Simulation summary

- NiFeLa2O6 (space group #148): SevenNet-l3i5 (machine-learned potential) (remark: without LO-TO splitting) top optical phonon 471 cm-1
- Al4Ni2CuMn (space group #123): DFT-PBEsol (remark: without LO-TO splitting) top optical phonon 359 cm-1
- AuIr3 (space group #123): PET-OMat-S (machine-learned potential) (remark: without LO-TO splitting) top optical phonon 195 cm-1
- Sr2CoPt3Si4 (space group P-4m2): DFT-PBEsol (remark: without LO-TO splitting) top optical phonon 349 cm-1
- ZnNi3Sr2Ge4 (space group #115): DFT-PBEsol (remark: without LO-TO splitting) top optical phonon 241 cm-1
- Ba2IrCuO6 (space group I4/m): MACE-MPA-0 (machine-learned potential) (remark: without LO-TO splitting) top optical phonon 577 cm-1
- Y2Ni2CGe2 (space group C2/m): MACE-MPA-0 (machine-learned potential) (remark: without LO-TO splitting) top optical phonon 700 cm-1
- Au3LaO4 (space group #223): SevenNet-0 (machine-learned potential) (remark: without LO-TO splitting) top optical phonon 325 cm-1
- InNi5Co4 (space group #123): MACE-MPA-0 (machine-learned potential) (remark: without LO-TO splitting) top optical phonon 227 cm-1
- AgSrTeI (space group #129): DFT-PBEsol (remark: without LO-TO splitting) top optical phonon 128 cm-1
- Cu3Se2 (space group #155): HSEsol (remark: without LO-TO splitting) top optical phonon 217 cm-1
- InMg3N3 (space group #194): PET-OMat-S (machine-learned potential) (remark: without LO-TO splitting) top optical phonon 682 cm-1
- YFe2CoC (space group P4/mmm): SevenNet-l3i5 (machine-learned potential) (remark: without LO-TO splitting) top optical phonon 450 cm-1
- C6H8N2 (space group #14), at 4.5 GPa: r²SCAN+D3(BJ) (remark: without LO-TO splitting) top optical phonon 3184 cm-1
- C10H12As2 (space group #2): PET-OMat-S+D3(BJ) (machine-learned potential) (remark: without LO-TO splitting) top optical phonon 3112 cm-1
- AuScBa2S6 (space group #225): MACE-MPA-0 (machine-learned potential) (remark: without LO-TO splitting) top optical phonon 358 cm-1
- CuSc4O7 (space group #12): MACE-MPA-0 (machine-learned potential) (remark: without LO-TO splitting) top optical phonon 653 cm-1
- Sn4LiCsCl10 (space group #97): MACE-MPA-0 (machine-learned potential) (remark: without LO-TO splitting) top optical phonon 249 cm-1
- Cu4AgRh3 (space group #8): SevenNet-0 (machine-learned potential) (remark: without LO-TO splitting) top optical phonon 249 cm-1
- CBrN (space group #129), at 0.5 GPa: vdW-DF3-opt1 (remark: without LO-TO splitting) top optical phonon 2205 cm-1; vs experimental value: CBrN (Pmmn) at ambient pressure: highest zone-centre phonon 2190 cm⁻¹ (polycrystal, 78 K, Raman)
- CuPt-ordered Ga2PAs, at 2 GPa: GFN1-xTB (tight binding) (remark: without LO-TO splitting) top optical phonon 319 cm-1
- C9H11NO3 (space group #1), at 1 GPa: rVV10 (remark: without LO-TO splitting) top optical phonon 3244 cm-1
- Pt12WMg3 (space group #123): EAM (force field) (remark: without LO-TO splitting) top optical phonon 379 cm-1
- GaFeMnV (space group #216): rVV10 (remark: without LO-TO splitting) top optical phonon 273 cm-1
- Sc3FeSn (space group Pm-3m): PET-OMat-S (machine-learned potential) (remark: without LO-TO splitting) top optical phonon 228 cm-1
- Sc2Cu2Al (space group Immm): PET-OMat-S (machine-learned potential) (remark: without LO-TO splitting) top optical phonon 321 cm-1
- WLi6O6 (space group #148): DFT-r2SCAN (remark: without LO-TO splitting) top optical phonon 796 cm-1
- TlK2As (space group #38): SevenNet-0 (machine-learned potential) (remark: without LO-TO splitting) top optical phonon 129 cm-1
- W3RuS4 (space group P-1): MACE-MPA-0 (machine-learned potential) (remark: without LO-TO splitting) top optical phonon 372 cm-1
- AuBa2N (space group #160): MACE-MPA-0 (machine-learned potential) (remark: without LO-TO splitting) top optical phonon 286 cm-1
- Mo3Al2 (space group P4/mbm): PET-MAD-S 1.6 (machine-learned potential) (remark: without LO-TO splitting) top optical phonon 528 cm-1
- HfGe2Si3N8 (space group #9): DFT-PBEsol (remark: without LO-TO splitting) top optical phonon 1006 cm-1